{"formula": "wurtzite cadmium(II) selenide", "xc": "AM05", "rigidity modulus μ of the isotropic aggregate [GPa]": 16.0, "isotropic Young's modulus [GPa]": 43.2, "polycrystalline Poisson's ratio ν": 0.353, "stiffness matrix element C11 [GPa]": 71.8, "stiffness matrix element C12 [GPa]": 40.7, "stiffness matrix element C13 [GPa]": 34.0, "measured": "shear modulus = 15.3 GPa, Young's modulus = 42 GPa, Poisson's ratio = 0.37, C11 = 74 GPa (single crystal, 298 K), C12 = 46.1 GPa (wurtzite), C13 = 39.4 GPa"}
{"formula": "wurtzite BeO", "sg": "P63mc", "xc": "BEEF-vdW", "rigidity modulus μ of the isotropic aggregate [GPa]": 159, "isotropic Young's modulus [GPa]": 380, "polycrystalline Poisson's ratio ν": 0.197, "stiffness matrix element C11 [GPa]": 432, "stiffness matrix element C12 [GPa]": 112, "stiffness matrix element C13 [GPa]": 78.2, "measured": "shear modulus = 161.8 GPa (bromellite, ultrasonic), Young's modulus = 310 GPa (ceramic, 98% BeO), Poisson's ratio = 0.26 (ceramic), C11 = 460 GPa (from X-ray data), C12 = 126.5 GPa (wurtzite, 298 K, ultrasonic), C13 = 88.5 GPa (hexagonal)"}
{"formula": "AlB2-type TaB2", "sg": "P6/mmm", "xc": "HSE06", "rigidity modulus μ of the isotropic aggregate [GPa]": 218, "isotropic Young's modulus [GPa]": 535, "polycrystalline Poisson's ratio ν": 0.226, "stiffness matrix element C11 [GPa]": 646, "stiffness matrix element C12 [GPa]": 147, "stiffness matrix element C13 [GPa]": 216, "measured": "shear modulus = 228 GPa (powder), Young's modulus = 551 GPa"}
{"formula": "W5B21", "sg": "P63/m", "xc": "rev-vdW-DF2", "rigidity modulus μ of the isotropic aggregate [GPa]": 241, "isotropic Young's modulus [GPa]": 565, "polycrystalline Poisson's ratio ν": 0.170}